Simulation summary

| Formula | Space group | System | Functional | Remark | Atomic volume [Å3/atom] | lab value |
|---|---|---|---|---|---|---|
| InAl2P3 | P3m1 | - | revPBE | - | 23 | - |
| SnC | R3m | - | optB88-vdW | - | 18 | - |
| tetragonal CsErSe4 | P4/nbm | -1.6% uniaxial strain along [001] | SevenNet-l3i5 (machine-learned potential) | not the ground state | 30 | - |
| YTaO$_4$ | P$\bar{4}$m2, #115 | pressure: 2.5 GPa | PBEsol | - | 11 | YTaO4 (P2/c) at ambient pressure: volume = 12.22 Å³/atom (diffraction) |
| ordered Sn$_{0.2}$Si$_{0.8}$C | P3m1, #156 | under uniaxial strain of -3% in the [1$\bar{1}$00] direction | GFN1-xTB (tight binding) | - | 11 | - |
| ScGe$_2$SbTe$_5$ | P3m1, #156 | under uniaxial strain of -1% in the [11$\bar{2}$0] direction | rev-vdW-DF2 | - | 29 | - |
| NiCdIn$_8$ | C222, #21 | - | PET-OMat-S (machine-learned potential) | - | 26 | - |
| Ca$_2$Zn$_3$O$_5$ | Immm, #71 | pressure: 8 GPa | PBEsol | - | 11 | - |
| ordered Mg$_{0.25}$Cd$_{0.5}$Zn$_{0.25}$O | P3m1, #156 | -4.5% equibiaxial strain in (0001) | PBEsol | - | 13 | - |
| CuPt-ordered In2PAs | R3m | +2% biaxial strain in the (0001) plane | GFN1-xTB (tight binding) | - | 28 | - |
| SrTaNb$_2$C$_6$ | Cm, #8 | -1.2% equibiaxial strain in (010) | PBE | - | 13 | - |
| ZrAs | P63/mmc | started as NiAs type | PET-OMat-S (machine-learned potential) | - | 21 | - |
| La2Mn3Al9 | Cmcm | - | PBE | - | 18 | - |
| Co$_3$Ni$_2$Si$_{10}$ | C2/m, #12 | under uniaxial strain of -2% in the [001] direction | PBEsol | - | 12 | - |
| ordered CdS$_{0.25}$Se$_{0.75}$ | Pm, #6 | - | PET-MAD-S 1.6+D3(BJ) (machine-learned potential) | - | 27 | - |
| CuMnO$_2$ | C2/m, #12 | under uniaxial strain of -0.75% in the [010] direction | PBEsol | - | 11 | unstrained CuMnO2 (C2/m): volume = 11.38 Å³/atom (diffraction) |